At the r2SCAN+D3(BJ)-ATM level, a neutral Sc interstitial in Sc₃Ag₃InSe₈ (No. 166) (30-site supercell, all Δμ = 0 relative to the elemental phases) shows an energy of formation of -4.7 eV. At the DFT (r2SCAN) level, a Zn substitutional on Cu in AgCuHgGeS₄ (No. 82) (1 of 4 replaced) shows an a-axis length of 5.743 angstrom, a unit cell dimension c of 10.55 angstrom, an average bond length at the dopant site (4 nearest neighbors) of 2.343 angstrom and a ΔV_atom/V_atom of 1.586 %. At the r2SCAN+SOC level, a neutral Nb monovacancy (site 2 of 3) in Nb₇Rh (No. 166) (supercell of 32 atoms) shows a DOS within ~0.4 eV of E_F of 0.881 states/eV per atom. According to BEEF-vdW, Ca₃Sb₂P (No. 173) has an enthalpy of formation of -0.9 eV per atom. At the hybrid DFT (HSE06) level, a (11-20)-oriented slab of rubidium hexafluororuthenate(V) (thickness ~8 Å, Cl replacing the outermost F atoms) shows an EA of 6.1 eV. At the DFT (PBEsol) level, a neutral O vacancy (site 3 of 3) in Eu2SO6 (C2/c) (36-atom cell) shows a DOS within ~0.4 eV of E_F of 1.507 states/eV per atom, a spin polarization near E_F of 100 %, a M_tot per cell of 50 Bohr magnetons and a largest single-site spin moment (m_max) of 6.213 Bohr magnetons. According to HISS, the (110) NaPbIrH₆ surface (No. 216) (slab thickness = 7.8 Å) has an ionization potential (IP) of 5.5 eV. At the GAM level, CaF2-type platinum dialuminide shows a DOS within ~0.4 eV of E_F of 0.376 states/eV per atom. According to DFT (PBEsol), Cs4Sb2O5 (Cm) has a volume of 27 Å³ per atom. According to hybrid DFT (HSE06), a Ge substitutional on Bi in bismuth indate (No. 161) (1 of 8 replaced) has a computed energy of the lowest unoccupied state relative to the highest occupied state of 2.022 eV, a M_tot per cell of 1 Bohr magnetons and a largest single-site spin moment (m_max) of 0.190 Bohr magnetons. At the optB88-vdW level, Au₂BrI (No. 101) shows an enthalpy of formation of -0.2 eV per atom. At the r2SCAN+D3(BJ) level, a neutral Ga monovacancy (site 3 of 6) in InGa₆P₃As₄ (No. 160) (42-site supercell, all Δμ = 0 relative to the elemental phases) (remark: doubtful: it includes the strain energy of another functional's geometry) shows an energy of formation of 3.9 eV. When HfSe2 (P-3m1) is measured, the band gap is 1.22 eV (CdI2-type layered hexagonal, single crystal, 300 K, optical absorption). According to r2SCAN+D3(BJ), 1T-hafnium(IV) selenide (No. 164) has a computed bandgap of 0.8 eV. According to DFT-LDA, the (110) CaNbRh₂ surface (No. 123) (slab thickness = 11.1 Å) (remark: doubtful: it includes the strain energy of another functional's geometry) has a surface formation energy of 1.6 J/m². According to DFT (r2SCAN), a Pt substitutional on Ag (next to 3 Ga and 6 Sc) in ScAgGa (No. 157) (1 of 9 replaced) has a DOS within ~0.4 eV of E_F of 0.399 states/eV per atom. At the N12 level, a neutral Ag interstitial in NiAuAgIn2 (P3m1) (30-atom cell, from the pure elements) (remark: doubtful: it includes the strain energy of another functional's geometry) shows an energy of formation of -0.4 eV.